When BaSrMg2Zn2P4 (P21/m) is calculated with HSE06, the calculated electronic band gap is 1.6 eV.
When macedonite (PbTiO₃) is calculated with DD-r2SCANH with spin-orbit coupling, the calculated electronic band gap is 3.4 eV.
We ran HSE06 on ZnAl4P4S (R3m) and found that its calculated electronic band gap is 1.4 eV.
We ran HSE06 on ScSbSe₃ (R3m) and found that its calculated electronic band gap is 1.4 eV.
When Na₃TlF₆ (P31c) is calculated with HSE06, the calculated electronic band gap is 5.5 eV.
We ran r2SCANh on CaHgTi2O6 (Cmcm) and found that its calculated electronic band gap is 3.3 eV.
When Be2SnGeP4 (P-4m2) is calculated with HSE06, the calculated electronic band gap is 1.1 eV.
We ran HSE06 on KNbTe₂ (P31m) and found that its calculated electronic band gap is 1.0 eV.
We ran r²SCAN on K₆ZnGa₄Ge₁₇Si₁₂ (F4̄3m) and found that its calculated electronic band gap is 0.7 eV.
When CuNbMoO₆ (Cm) is calculated with HSE06, the calculated electronic band gap is 1.1 eV.
When ordered Mg₀.₅Cd₀.₅I₂ (P3̄m1) is calculated with HSE06, the calculated electronic band gap is 3.4 eV.
Experimentally, MgSc2S4 (Fd-3m) has a band gap of 3.0 eV (powder, 300 K, optical). We ran r2SCAN+rVV10 on MgSc2S4 (Fd-3m) and found that its calculated electronic band gap is 2.0 eV.
When Cs₄B₆Sb₁₁ (R3) is calculated with HSE06, the calculated electronic band gap is 1.1 eV.
We ran DD-r2SCANH with spin-orbit coupling on La₂ThO₄Te (P4/mmm) and found that its calculated electronic band gap is 3.1 eV.
When NaMgAs (P4/nmm) is calculated with r2SCAN+rVV10, the calculated electronic band gap is 1.7 eV.
We ran HSE06 on Sm3AlGeS7 (P63) (remark: 4f levels left out) and found that its calculated electronic band gap is 1.9 eV.